Computed values

SrCa5Sb3At3 [Cm], at 6 GPa / DD-r²SCANH+SOC / theoretical smallest valence-to-conduction band gap at the same k-point 2.077 eV
alpha-molybdenum ditelluride, ε_[11-20] = +1%, uniaxial / rev-vdW-DF2 (remark: doubtful: the differences between the cells may be largely numerical noise or rounding) / c-axis κ_lat at 300 K 2.263 W m-1 K-1 [measured: unstrained MoTe2 (P63/mmc): thermal conductivity = 2.5 W/(m K) (single crystal, along c, 300 K, TDTR)]
Cd4 S1 Se5 Zn2 [P3m1, #156] / DFT-PBEsol / V/N 25.6 Å³ per atom
Hf1 N4 Ti1 Zr2 [P-6m2, #187] / DFT-PBEsol / near-Fermi-level density of states (DOS, window half-width ≈ 0.2 eV) 0.285 states/eV per atom / shear modulus (VRH average) 156.8 GPa / isotropic Young's modulus in the Voigt–Reuss–Hill (VRH) scheme 394.3 GPa / second-order elastic constant C11 518.7 GPa / second-order elastic constant C12 151.2 GPa / second-order elastic constant C13 129.8 GPa